Simulation summary

Calculations on CaMgAsCl [Pmm2] with PET-OMat-S (machine-learned potential) yield a volume of 24.9 Å³ per atom.
With MACE-MPA-0 (machine-learned potential), we obtain for NiHgF3 [Pm-3m] a volume of 13.5 Å³ per atom.
Calculations on MnSe [R-3m, #166] (under biaxial strain of -1.5% in the (0001) plane) with PET-OMat-S (machine-learned potential) yield a volume of 19.5 Å³ per atom. Experiment gives unstrained MnSe (P63mc) a volume of 24.70 Å³/atom (diffraction).
Calculations on tetragonal ZrO2 with RPBE yield a volume of 11.8 Å³ per atom. Experiment gives ZrO2 (P42/nmc) a volume of 11.13 Å³/atom (diffraction).
Calculations on InTeI [P21/c] with r2SCAN+D3(BJ) yield a volume of 36.5 Å³ per atom. Experiment gives it a volume of 38.96 Å³/atom (diffraction).
With MACE-MPA-0 (machine-learned potential), we obtain for ordered Cd0.5Hg0.5S0.5Se0.5 [P3m1, #156] ([0001] axis strained uniaxially by +1.6%) a volume of 28.8 Å³ per atom.
With GFN1-xTB (tight binding), we obtain for Al3PAs2 [P3m1] (+1% biaxial strain in the (11-20) plane) a volume of 21.8 Å³ per atom.
Calculations on CdZn2Sn [F-43m, #216] with PBE yield a volume of 21.7 Å³ per atom.
With SevenNet-l3i5 (machine-learned potential), we obtain for Cu2AlGaO4 [P-3m1] a volume of 10.8 Å³ per atom.
With PBE+D3(BJ), we obtain for alpha-MgCl2 [R-3m, #166] a volume of 22.1 Å³ per atom. Experimentally, it has a volume of 21.88 Å³/atom (diffraction).
Calculations on GaBi [R-3m, #166] with PBE yield a volume of 26.9 Å³ per atom.
With PET-OMat-S (machine-learned potential), we obtain for ordered Hf0.5Zr0.5 [P-6m2, #187] a volume of 22.9 Å³ per atom.
Calculations on cubic PbTiO3 (Pmmm initial structure) with optB88-vdW+U yield a volume of 12.6 Å³ per atom. Experiment gives PbTiO3 (P4mm) a volume of 12.63 Å³/atom (diffraction).
Calculations on bcc Na with SevenNet-0 (machine-learned potential) yield a volume of 37.2 Å³ per atom. Measurements on it find a volume of 37.71 Å³/atom (5 K, diffraction).
With PBE, we obtain for MgBi2SnO6 [Cm, #8] (external pressure of 7.5 GPa) a volume of 13.3 Å³ per atom.
With LDA, we obtain for Ga3Al2As4Sb [R3m] a volume of 23.4 Å³ per atom.
Calculations on FeCoB [Amm2] with PET-OMat-S (machine-learned potential) yield a volume of 8.9 Å³ per atom.
With MACE-MPA-0 (machine-learned potential), we obtain for ordered Sn0.25Ge0.5Si0.25O2 [Pmmm, #47] a volume of 10.0 Å³ per atom.
Calculations on MgZn4O5 [P3m1] (+1% uniaxial strain along [1-100]) with PET-OMat-S (machine-learned potential) yield a volume of 12.4 Å³ per atom.
Calculations on SbGaN2 [R3m, #160] with PBE yield a volume of 17.1 Å³ per atom.
With rev-vdW-DF2, we obtain for VSnSSe3 [P3m1, #156] a volume of 22.5 Å³ per atom.
With PBEsol, we obtain for In3P2As [Pmm2, #25] a volume of 26.3 Å³ per atom.
With RPBE, we obtain for Cd3InPAs2 [P-6m2] a volume of 27.2 Å³ per atom.
With PET-OMAD-S (machine-learned potential), we obtain for KAg3Se2 [C2/m] a volume of 23.1 Å³ per atom. Experiment gives it a volume of 23.98 Å³/atom (diffraction).